DFT-PBEsol predicts that MnCu2 in Pnma has a formation enthalpy of 0.13 eV per atom. DD-PBE0 gives silica in P2₁ a calculated band-gap energy of 10.30 eV. Experiment gives SiO2 (phase not stated) a band gap of 9.0 eV (300 K). SCAN0 predicts that GaIn₅P₃Sb₃ in Pmm2 has a calculated lowest direct bandgap of 1.026 eV and a median of the energy distribution of optical transitions of 4.824 eV. r2SCAN+D3(BJ) gives C₂H₆Cd in P2₁/c a ρ of 2.627 g/cm³, a mean nearest-neighbor separation of 1.207 Å, a lattice constant a of 6.983 Å, a b lattice parameter of 7.438 Å, a cell parameter along the c axis of 7.836 Å and a β (conventional cell) of 117.7 °. DSH gives NaLi2Rh3S6 in R-3 a calculated band-gap energy of 2.40 eV. DFT-PBEsol predicts that Ta2AsP in Imm2 (Imm2 order with 50% unlike pairs) has a volume of 16.3 Å³ per atom. DSH gives ordered Ba₀.₅Sr₀.₅O in P3̄m1 a calculated lowest direct bandgap of 5.602 eV. DFT-r2SCAN gives CuRhZr₄ in Cmmm a volume of 19.3 Å³ per atom. DFT-PBEsol gives Rb2LiAlH6 in Fm-3m an onset energy of strong light absorption (abs. coeff. 10/μm) of 4.681 eV, a reflectance at 589 nm of 12.35 %, a refractive index n (λ = 589 nm) of 2.083, a k (589 nm) of 0.000, a refractive index n (λ = 193 nm) of 1.375 and a k (193 nm) of 1.941. r2SCAN+D3(BJ) predicts that BiAs₂Te₃ in P3̄m1 (+3.6% [11̄00]/[0001] shear strain) has an E(ε) − E(0) of 3.818 meV per atom and a σ_shear of 1.166 GPa. DFT-PBEsol predicts that CoAsO₄ in Pnc2 has a calculated lowest direct bandgap of 0.417 eV. DFT-r2SCAN predicts that RuCu11 in C2/m has a bulk modulus B of 173 GPa. DD-RSH-CAM gives C₂₀H₁₂As₄S₄ in C2/c a calculated lowest direct bandgap of 2.073 eV. rVV10 predicts that C₆H₁₄N₄O₄Te₂ in P1̄ (remark: without LO-TO splitting) has a highest Γ-point phonon frequency of 3417 cm-1. DFT-HSE06 gives Ag₂Nb in P6/mmm (+3.38% [0001]/[11̄00] shear strain) a calculated band-gap energy of 0.00 eV. DFT-PBEsol predicts that BiOsBa₂O₆ in R3̄ (remark: doubtful: the cell is unstable against strain in DFT) has a c11 of 168.4 GPa, a c12 of 153.9 GPa, a c13 of 104.9 GPa, a c33 of 181.4 GPa and a c44 of 18.01 GPa. vdW-DF-C09 gives FeN₃O₃Br in P6₃mc (at 3 GPa) (remark: doubtful) a harmonic mean of the directional hole effective masses of 2.737 m_e. DFT-PBEsol predicts that LuY₂La₃O₉ in P3m1 (-0.75% biaxial strain parallel to (101̄0)) has a volume of 14.4 Å³ per atom. SCAN gives ordered Cs₀.₂₅Rb₀.₇₅Na₀.₅Li₀.₅Te in Fmm2 (remark: doubtful: it includes the strain energy of another functional's geometry) a formation enthalpy of -1.18 eV per atom. PET-OMat-S (machine-learned potential) gives Sc₆C₂N in C2/m a VRH shear modulus G of 47.92 GPa, a modulus of elasticity (Hill average) of 120.3 GPa, a Poisson's ratio νH in the Hill approximation of 0.255, a longitudinal sound velocity vl (polycrystalline) of 6.644 km s⁻¹, a transverse sound velocity vt of the polycrystalline aggregate of 3.808 km s⁻¹ and a ΘD (elastic) of 488.0 K. BLYP gives AgMnSc₂C in P4/mmm an electronic DOS in a window of about ±0.4 eV centered on the Fermi energy of 0.739 states/eV per atom and a largest local magnetic moment (spin contribution) of 2.318 Bohr magnetons. DFT (LDA) predicts that AuNCO in Cmcm (at 8 GPa) (remark: doubtful) has a harmonic mean of the directional hole effective masses of 0.550 m_e. DFT-r2SCAN predicts that rutile vanadium dioxide has a volume of 9.7 Å³ per atom. In experiments on it, the volume is 9.77 Å³/atom (diffraction). DFT-PBEsol predicts that Al3In2As2Sb3 in Cm has a formation enthalpy of -0.17 eV per atom.